DFT results

Zr3Si3N8 (space group No. 146)
functional: PBE
atomic volume: 12 A^3/atom

ordered InGa0.5Al0.5O3 (space group No. 187), -0.5% biaxial strain in the (0001) plane
functional: MACE-MPA-0 (machine-learned potential)
atomic volume: 12 A^3/atom

K2MoCl6 (space group Fm-3m)
functional: PBEsol
atomic volume: 25 A^3/atom
experiment: volume 26.55 Å³/atom (diffraction)

Lu2ScTiO6 (space group No. 87)
functional: PBE
atomic volume: 12 A^3/atom